With SG4, we obtain for CdSn$_4$S$_4$Te in I4/m an average volume per atom of 24.3 A^3/atom.

With DFT (PBEsol), we obtain for B2 VRu in Pm-3m (at 16 GPa) an average volume per atom of 12.4 A^3/atom. Experimentally, VRu (Pm-3m) at ambient pressure has a volume of 13.50 Å³/atom (diffraction).

With PET-OMat-S (machine-learned potential), we obtain for Mg$_3$Be$_2$Se$_2$Te$_3$ in R3m an average volume per atom of 26.8 A^3/atom.

With r2SCAN meta-GGA, we obtain for SnCdAsSb in Cc (-2% [001] uniaxial strain) an average volume per atom of 31.3 A^3/atom.